Simulation summary

C40 VSi2 (space group #180) was studied in r2SCAN-L, where its energy of formation equals -0.35 eV per atom. In the lab, it shows a formation enthalpy of -125.6 kJ/mol (hexagonal).
ZnSiS3 (space group #148) was studied in GW (G₀W₀@r2SCAN), where its theoretical smallest direct gap equals 3.115 eV.
ordered Mg0.75Zn0.25O (space group #187) (+2% uniaxial strain along [11-20]) was studied in MVS, where its theoretical smallest direct gap equals 3.558 eV.
Within PET-MAD-S 1.6+D3(BJ) (machine-learned potential), Cd2Be3STe4 (space group #160) is found to have a volume of 25.0 Å³ per atom.
Within DFT-r2SCAN, Li2Ba2ZrSe5 (space group #12) (remark: doubtful) is found to have a mean electronic relative permittivity of 6.084 and a long-wavelength refractive index (mean over directions) of 2.467.
Within optB88-vdW, La2IrCuC (space group #123) is found to have a density of states within about 0.2 eV of the Fermi level of 0.489 states/eV per atom.
PbAlBHfSe6 (space group R3) was studied in DFT-r2SCAN (remark: doubtful: the cell and its end members may not have kept one structure), where its energy of mixing from PbB2HfSe6 and PbAl2HfSe6 in the R-3 structure equals 47.55 meV/atom.
Within DFT-PBEsol, SrMg2InSn (space group #107) is found to have a volume of 27.3 Å³ per atom.
Within DFT-PBEsol, B4N3P (space group #6) is found to have a volume of 7.3 Å³ per atom.
Within DFT-HSE06, Na2GeN2 (space group #139) (remark: without LO-TO splitting) is found to have a top optical phonon of 996 cm⁻¹.
NaScSSe (space group #156) was studied in DFT-PBEsol, where its density equals 3.184 g/cm³, its mean distance to the nearest neighbour equals 2.627 Å, its lattice constant a equals 3.844 Å, its lattice constant c equals 7.296 Å and its mean distance from the Na site to its 4 nearest neighbours equals 2.796 Å.
Ga3BN2P2 (space group #6) was studied in PET-OMat-S (machine-learned potential), where its energy of formation equals -0.29 eV per atom.
Within MS1, In3Ga2Tl2P7 (space group #160) is found to have a hole mass (harmonic mean over directions) of 0.091 m_e.
BeS (space group #164) was studied in DD-PBE0, where its theoretical smallest direct gap equals 6.457 eV.
V5Mo2 (space group #139) (at 5 GPa) was studied in PET-OMAD-S (machine-learned potential), where its volume equals 13.2 Å³ per atom.
SrGeCl (space group #166) was studied in PET-MAD-S 1.6 (machine-learned potential), where its lowest optical phonon at the zone centre (negative if imaginary) equals 60.82 cm⁻¹.
Within DFT-PBEsol, BaSn2F6 (space group #71) is found to have a lowest optical phonon at the zone centre (negative if imaginary) of -77.94 cm⁻¹, a mean electronic relative permittivity of 3.315 and a long-wavelength refractive index (mean over directions) of 1.821.
ordered In0.2Al0.8P (space group #160) (at 1.5 GPa) was studied in OFR2, where its volume equals 21.0 Å³ per atom.
Ta2W3Ru4 (space group #164) was studied in DFT-PBEsol, where its energy of formation equals 0.06 eV per atom.
Within DFT-r2SCAN, Ra2LaSbO6 (space group #148) (remark: doubtful) is found to have a bulk modulus of 128 GPa.
GaAl3N4 (space group P-43m) (+1.5% biaxial strain in the (111) plane) was studied in TASK, where its theoretical smallest direct gap equals 4.505 eV. In experiments on Al0.75Ga0.25N (alloy, wurtzite, P63mc), the band gap is 5.25 eV (film, 300 K, deep-UV photoluminescence).
La2Rh4Zn5In (space group #65) was studied in HSEsol (remark: doubtful: the cell and its end members may not have kept one structure), where its energy of mixing from LaRh2Zn3 and LaRh2In3 in the P6/mmm structure equals 3.670 meV/atom.
V2Pt3 (space group #139) was studied in optB86b-vdW, where its volume equals 14.3 Å³ per atom.
Within PET-OMAD-S (machine-learned potential), MgAgIn (space group #216) is found to have a longitudinal speed of sound in a polycrystal of 3.477 km/s, a transverse speed of sound in a polycrystal of 1.488 km/s and an elastic Debye temperature of 177.2 K.